First-principles data

cubic Li3Bi (Fm-3m)
functional: PBE
volume: 18.9 Å³/atom

ScGaNb2O8 (C222)
functional: PBEsol
remark: doubtful
mean electron mass: 0.49 m_e

In2Al2N3Sb (P3m1), -3% equibiaxial strain in (0001)
functional: rev-vdW-DF2
volume: 15.8 Å³/atom

Pb6S5Se (C2/m)
functional: PET-OMAD-S (machine-learned potential)
volume: 26.2 Å³/atom

rock-salt CuO
functional: SevenNet-0 (machine-learned potential)
volume: 9.5 Å³/atom
experiment: CuO (C2/c): volume = 10.13 Å³/atom (diffraction)

Li3VO4 (Pmn21)
functional: HSE06
calculated band gap: 5.66 eV
experiment: optical gap = 3.87 eV (single crystal, UV-visible transmission edge)

GeBiSbTe4, sheet, uniaxial strain εxx = +1.5%, x ∥ shortest lattice vector
functional: LDA
remark: doubtful: the gap is so narrow that the bands may be inverted
mean electron mass: 0.10 m_e

Sn2BiTaO6 (Pmm2)
functional: r²SCAN+rVV10
volume: 16.1 Å³/atom

ordered Hf0.25Zr0.5Ti0.25O2 (I-4)
functional: HSE06
calculated smallest direct gap: 5.196 eV

Ca2NiMoO6 (Fm-3m)
functional: PBEsol
net moment: 0.20 μB/atom

ordered Sn0.5Si0.5O2 (Cc)
functional: PBE
elastic Debye temperature: 246.8 K

ZrFe6Ge6 (P6/mmm), magnetic moments reversed on every other (0001) plane
functional: LDA
net moment: 0.00 μB/atom

AlB7N7P (Imm2)
functional: LDA
energy of formation: -0.55 eV/atom

ordered InP0.75As0.25 (I-42m)
functional: PBE0
calculated band gap: 1.75 eV

HfNb2TaC4 (R3m), in the unit cell of HfNb2VC4
functional: PBEsol
density of states within about 0.2 eV of the Fermi level: 0.286 states/eV per atom

Li2AgCd (F-43m)
functional: PBEsol
bulk modulus: 49 GPa